First-principles data

| Crystal | Space group | System | Method | Result | lab value |
|---|---|---|---|---|---|
| tetragonal Au2AgAl | P4/mmm | in the Au2AgZn lattice | r2SCAN | phonon contribution to the basal-plane electrical resistivity at 300 K 5.981 uOhm cm; c-axis ρe-ph at 300 K 7.008 uOhm cm; electron-phonon interaction constant lambda 0.332; electron mean free path (EMFP) at 300 K 17.13 nm | - |
| orthorhombic Zr3Co | Cmcm | [010]–[001] shear strain: +1.5% | HSE06 | computed band gap 0.0 eV | - |
| tetragonal BaMn2Sn2 | I4/mmm | - | PBEsol+DMFT | long-time d-shell moment in the paramagnet (maximum over sites) 3.568 μ_B; maximum equal-time d-shell moment 3.694 μ_B | - |
| tetragonal Zr2Ru3In | P4/mmm | - | r2SCAN | c-axis resistivity scaling figure of merit (ρ0λ) 12.14 10⁻¹⁶ Ω m² | - |
| SiO2 | Cc | +0.8% biaxial strain in the (010) plane | HSE06 | computed direct band gap 7.482 eV | unstrained SiO2 (P42/mnm): optical gap 8.75 eV (single crystal, 290 K, optical absorption threshold) |
| tetragonal VCu2Pd | I4/mmm | - | PBEsol | longitudinal wave velocity of the polycrystalline aggregate 5.495 km s⁻¹; aggregate shear-wave velocity VS 2.733 km s⁻¹; Debye temperature from elastic constants 393.1 K | - |
| tetragonal SnSiO4 | I-4 | under uniaxial strain of -2.4% in the [100] direction | N12 | strain energy Es 1.810 meV per atom; uniaxial normal stress (compression negative) -0.929 GPa | - |
| TaRh2 | Cmmm | - | AM05 | computed band gap 0.0 eV | - |
| rhombohedral WMoO4 | R3m | - | LDA | electron band mass 0.61 mₑ | - |
| CdY3N | Pmmm | - | HSE12s | DOS near EF (about ±0.2 eV) 0.497 states/eV per atom | - |
| CuAl2-type In2Cu | I4/mcm | [001]–[100] shear strain: +1.5% | HISS | computed band gap 0.0 eV | - |
| Fe2CoPt6Ni3 | C2/m | - | r2SCAN+rVV10 | atomic volume 13 Å^3/atom | - |
| hexagonal AgAl2B6 | P6/mmm | - | PBEsol | formation energy per atom 0.2 eV/atom | - |
| InBPSb | R3m | -1% uniaxial strain along [0001] | MACE-MPA-0+D3(BJ) (machine-learned potential) | atomic volume 21 Å^3/atom | - |
| EuMgZnAl | F-43m | at 1.5 GPa | LDA+U | atomic volume 20 Å^3/atom | - |
| Cs2YScS4 | P-3m1 | - | PET-OMat-S (machine-learned potential) | Hill shear modulus 25.85 GPa; Hill-averaged Young's modulus 64.64 GPa; elastic stiffness constant C11 77.90 GPa; elastic stiffness constant C12 26.39 GPa; elastic stiffness constant C13 22.77 GPa; elastic stiffness constant C33 88.97 GPa | - |